Computed values

According to HSE03, a sheet of InS has a calculated smallest direct gap of 2.699 eV.
According to LDA, a 2D sheet of CdF<sub>2</sub> (2L, θ = 180°, F atop Cd) (remark: doubtful) has an electron affinity of 5.83 eV.
At the PET-OMat-S (machine-learned potential) level, tetragonal Ta<sub>2</sub>Nb<sub>2</sub>CN<sub>2</sub> (space group I-4m2, tetragonal) ((1+1) SL) shows an elastic constant C44 of 151.6 GPa and a highest zone-centre vibration of the computed cell of 650.7 cm⁻¹.
At the PBE+D3(BJ) level, In2Ga2P2BiSb (space group P3m1) (1 + 1 superlattice) shows a density of states within about 0.4 eV of the Fermi level of 0.241 states/eV per atom.
At the PET-MAD-S 1.6 (machine-learned potential) level, PdPtSi2 (space group Pmn21) (2 + 2 superlattice) shows an energy of formation of -0.61 eV/atom.
At the PBE level, orthorhombic RbKNb<sub>2</sub>O<sub>6</sub> (space group Pma2, orthorhombic) ((2+2) SL) shows a volume of 16.3 Å³/atom.
According to MACE-MPA-0 (machine-learned potential), trigonal GdScO<sub>3</sub> (space group P3m1, trigonal) ((1+1) SL) has a highest zone-centre vibration of the computed cell of 532.3 cm⁻¹.
According to PET-OMat-S (machine-learned potential), monoclinic In<sub>2</sub>GaAlAs<sub>2</sub>P<sub>2</sub> (space group Cm, monoclinic) ((4+4) SL) has a volume of 25.0 Å³/atom.
At the HSE06@PBE level, trigonal GaBPSb (space group P3m1, trigonal) shows a calculated band gap of 1.25 eV.
At the PBE level, rhombohedral NbSSe (space group R3m, rhombohedral) shows a density of states within about 0.4 eV of the Fermi level of 0.692 states/eV per atom.
According to r²SCAN, TaNbW2C2N2 (space group Pm) (2 + 2 superlattice) has a density of 13.50 g/cm³, a mean distance to the nearest neighbour of 2.209 Å, a lattice constant a of 5.872 Å, a lattice constant b of 2.859 Å, a lattice constant c of 10.16 Å and a β of the conventional cell of 90.00 °.
According to PBE, orthorhombic HfTiTa<sub>2</sub>N<sub>4</sub> (space group Pmm2, orthorhombic) ((2+2) SL) has a volume of 10.7 Å³/atom.
At the PBE level, monoclinic RuPtNi<sub>2</sub>Si<sub>4</sub> (space group Pm, monoclinic) ((2+2) SL) shows a calculated band gap of 0.00 eV.
According to LDA, cubic ordered Si<sub>0.5</sub>Ge<sub>0.5</sub>O<sub>2</sub> (space group F-43m, cubic) (remark: doubtful) has a hole mass (harmonic mean over directions) of 1.886 m_e.
At the PBEsol level, In3GaAs2P2 (space group Pm) (2 + 2 superlattice) shows a mean distance from P to its 4 nearest neighbours of 2.510 Å and a mean distance from As to its 4 nearest neighbours of 2.583 Å.
At the optB86b-vdW level, a sheet of HfSTe (remark: doubtful: it includes the strain energy of another functional's geometry) shows an energy of formation of -1.18 eV/atom.
As measured, CoPt (P4/mmm) has a volume of 13.34 Å³/atom (diffraction). According to PBE, CoPt (space group P4/nmm) (2 + 2 superlattice) has a volume of 13.5 Å³/atom.
Experimentally, In0.5Al0.5P (zincblende random alloy, F-43m) has a smallest direct gap of 2.6 eV (film, low-temperature optical absorption). At the PBEsol level, CuPt-type In<sub>0.5</sub>Al<sub>0.5</sub>P shows a calculated band gap of 1.27 eV.
At the PBE level, tetragonal CoRh (space group P4/nmm, tetragonal) ((4+4) SL) shows a density of 10.68 g/cm³, a mean distance to the nearest neighbour of 2.547 Å, a lattice constant a of 2.665 Å, a lattice constant c of 14.17 Å, a mean distance from Co to its 12 nearest neighbours of 2.552 Å and a mean distance from Rh to its 12 nearest neighbours of 2.676 Å.
According to LDA, a 2D sheet of Al<sub>2</sub>PbGeI<sub>2</sub> (bilayer, parallel stacking, I over I) has a calculated band gap of 0.00 eV.
At the PBEsol level, hexagonal NiMn (space group P-6m2, hexagonal) (remark: doubtful) shows an energy of formation of 0.04 eV/atom.
At the r²SCAN level, CoPdNi2Ge2Si2 (space group Pmm2) (1 + 1 superlattice) shows a density of states within about 0.4 eV of the Fermi level of 0.229 states/eV per atom.
According to r²SCAN, zinc-blende GaSb (space group F-43m) has a volume of 28.8 Å³/atom.
At the HSE06@PBE level, HgPbMg2Se4 (space group P3m1) (2 + 2 superlattice) shows a calculated band gap of 1.22 eV.
According to HSE06, a 2D sheet of ordered GaSe<sub>0.5</sub>S<sub>0.5</sub> (remark: doubtful) has an electron affinity of 3.57 eV.
According to RPBE, a 2D sheet of PtSSe (2L, θ = 180°, S atop Pt) (remark: doubtful) has an ionization energy of 4.73 eV.
According to SevenNet-l3i5 (machine-learned potential), monoclinic Zn<sub>4</sub>Se<sub>2</sub>TeS (space group Pm, monoclinic) ((1+1) SL) has a volume of 24.3 Å³/atom.
At the MACE-MPA-0 (machine-learned potential) level, monoclinic ordered Si<sub>0.375</sub>Ge<sub>0.375</sub>Sn<sub>0.25</sub> (space group Pm, monoclinic) ((1+1) SL) shows a volume of 25.0 Å³/atom.
At the PBEsol level, tetragonal Hf<sub>2</sub>Ti<sub>2</sub>CN (space group I-4m2, tetragonal) ((1+1) SL) shows an energy of formation of -1.02 eV/atom.
According to LDA (VWN), trigonal Mg<sub>3</sub>O<sub>2</sub>S (space group P-3m1, trigonal) (remark: doubtful) has a hole mass (harmonic mean over directions) of 0.478 m_e.
At the LDA level, tetragonal Mn<sub>6</sub>Zn<sub>2</sub>CN (space group P4/mmm, tetragonal) shows a density of states within about 0.4 eV of the Fermi level of 1.078 states/eV per atom, a spin polarisation near the Fermi level of -13.57 % and a largest spin moment on one atom of 1.442 μB.
At the PBEsol level, monoclinic Cd<sub>2</sub>MgZnAs<sub>2</sub>I<sub>2</sub> (space group Pm, monoclinic) ((2+2) SL) shows a volume of 31.3 Å³/atom.